Calculated properties

cubic CsPbBr3 in #221 / HSE06@PBE (remark: doubtful: the k-mesh, or the interpolation on it, may be too coarse) / theoretical bandgap 1.9 eV
SrPbPI, 2D form / LDA (remark: doubtful) / EA 5.1 eV
VTeSe, 2D form / vdW-DF / net spin moment 0.3 μ_B/atom
TaWN2 in P3m1 / PET-OMat-S (machine-learned potential) / formation energy from the elements -0.4 eV atom⁻¹
ZnCdHg2S4 in #6, superlattice with 2/2 periodicity / PBEsol / theoretical bandgap 0.3 eV
MgSn2I6 in #162 / LDA / formation energy from the elements -1.0 eV atom⁻¹
Zr2Sn2S4SeTe3 in #8, superlattice with 1/1 periodicity / r2SCAN (remark: doubtful: it includes the strain energy of another functional's geometry) / formation energy from the elements -0.9 eV atom⁻¹
LiTaO3 in #167 / SevenNet-0+D3(BJ) (machine-learned potential) / volume per atom 11 Å^3/atom [lab value: LiTaO3 (R3c): volume = 10.56 Å³/atom (diffraction)]
Bi2Se3, sheet / PET-OMat-S+D3(BJ) (machine-learned potential) / formation energy from the elements -0.3 eV atom⁻¹
Al2PAs in #160 / PBEsol / hole effective mass m_h* harmonically averaged over directions 0.279 mₑ / isotropic shear modulus μ (Hill approximation) 42.54 GPa / VRH-averaged elastic modulus E 108.2 GPa / elastic constant C11 144.3 GPa / elastic constant C12 51.20 GPa / elastic constant C13 42.18 GPa
NaLiMgGeO4 in #12, superlattice with 2/2 periodicity / PBEsol (remark: doubtful) / hole effective mass m_h* harmonically averaged over directions 1.157 mₑ
TcNi in #123, superlattice with 1/1 periodicity / PBE / volume per atom 13 Å^3/atom
DyLuPt2Bi2 in #115, superlattice with 1/1 periodicity / PBE / formation energy from the elements -1.0 eV atom⁻¹
MoTe2, 2D form, bilayer, 180° twist, Te on top of Mo / HSE06 / theoretical bandgap 1.4 eV
ScSbTe3, 2D form / PET-MAD-S 1.6+D3(BJ) (machine-learned potential) / formation energy from the elements -0.7 eV atom⁻¹
HfSn3S8 in #166 / HSE06@PBE / theoretical bandgap 1.6 eV